formula  space group  measured  method  remark  result
orthorhombic CsSc4FeOsTe2  Pmm2  -  r²SCAN  -  largest site-resolved magnetic moment 1.62 μB; magnetisation μ0M 0.00 T; abs((N_↑ − N_↓)/(N_↑ + N_↓)) at EF 0.00 %; magnetic energy difference ΔE = E_other − EFM (lowest-energy other order) -17 meV per magnetic atom
orthorhombic Na2Yb9Sn3O4  Cmmm  -  r2SCAN+rVV10  the magnetic order is undecided  largest site-resolved magnetic moment 0.10 μB; magnetisation μ0M 0.01 T; abs((N_↑ − N_↓)/(N_↑ + N_↓)) at EF 52 %; magnetic energy difference ΔE = E_other − EFM (lowest-energy other order) 0.0 meV per magnetic atom
monoclinic Fe6CoPd3  C2/m  -  r²SCAN  -  largest site-resolved magnetic moment 3.12 μB; magnetisation μ0M 1.82 T; abs((N_↑ − N_↓)/(N_↑ + N_↓)) at EF 59 %; magnetic energy difference ΔE = E_other − EFM (lowest-energy other order) 29.4 meV per magnetic atom
orthorhombic W8Fe2Al  Cmmm  -  r²SCAN  the magnetic order is undecided  largest site-resolved magnetic moment 2.93 μB; magnetisation μ0M 0.00 T; abs((N_↑ − N_↓)/(N_↑ + N_↓)) at EF 0.00 %; magnetic energy difference ΔE = E_other − EFM (lowest-energy other order) -1 meV per magnetic atom
V3W2Pb2  I4/mmm  -  r²SCAN  -  largest site-resolved magnetic moment 1.29 μB; magnetisation μ0M 0.00 T; abs((N_↑ − N_↓)/(N_↑ + N_↓)) at EF 0.00 %; magnetic energy difference ΔE = E_other − EFM (lowest-energy other order) -20 meV per magnetic atom
monoclinic Cu5Nb4O12  C2/m  -  r²SCAN  -  largest site-resolved magnetic moment 0.14 μB
GdIr2Si2  I4/mmm  -  r²SCAN  -  largest site-resolved magnetic moment 7.11 μB; magnetisation μ0M 0.00 T; abs((N_↑ − N_↓)/(N_↑ + N_↓)) at EF 0.00 %; magnetic energy difference ΔE = E_other − EFM (lowest-energy other order) -28 meV per magnetic atom
tetragonal Nb4FeGa  P4/mcc  -  r²SCAN  -  largest site-resolved magnetic moment 1.96 μB; magnetisation μ0M 0.00 T; abs((N_↑ − N_↓)/(N_↑ + N_↓)) at EF 0.00 %; magnetic energy difference ΔE = E_other − EFM (lowest-energy other order) -33 meV per magnetic atom
cubic Co2TaAl  Fm-3m  ordered moment 0.75 μB (for Co), saturation moment per atom 0.375 μB (L2_1)  r²SCAN  -  largest site-resolved magnetic moment 1.18 μB; magnetisation μ0M 0.45 T; abs((N_↑ − N_↓)/(N_↑ + N_↓)) at EF 100 %; magnetic energy difference ΔE = E_other − EFM (lowest-energy other order) 132 meV per magnetic atom
tetragonal Co4Ru2OsGa5  P4/mmm  -  r²SCAN  -  largest site-resolved magnetic moment 1.10 μB; magnetisation μ0M 0.01 T; abs((N_↑ − N_↓)/(N_↑ + N_↓)) at EF 14 %
monoclinic CeIr3B  Cm  -  r²SCAN  the magnetic order is undecided  largest site-resolved magnetic moment 0.62 μB; magnetisation μ0M 0.05 T; abs((N_↑ − N_↓)/(N_↑ + N_↓)) at EF 31 %; magnetic energy difference ΔE = E_other − EFM (lowest-energy other order) 0.0 meV per magnetic atom
CrSiO3  Pnma  -  r2SCAN+U  -  largest site-resolved magnetic moment 3.11 μB; magnetisation μ0M 0.00 T; magnetic energy difference ΔE = E_other − EFM (lowest-energy other order) -17 meV per magnetic atom